DFT results

| Formula | Space group | Functional | Net magnetic moment [μB/atom] | experiment |
|---|---|---|---|---|
| Mg6TiO8 | Fm-3m | r2SCAN+U | 0.00 | - |
| Tl2CrO4 | No. 62 | r2SCAN+rVV10 | 0.00 | - |
| Heusler Co2NbGa | - | r2SCAN+rVV10 | 0.50 | saturation moment per atom 0.4475 μB (10 K, magnetization) |
| Be16Si16SbAs15P16 | P1 | r2SCANh | 0.00 | - |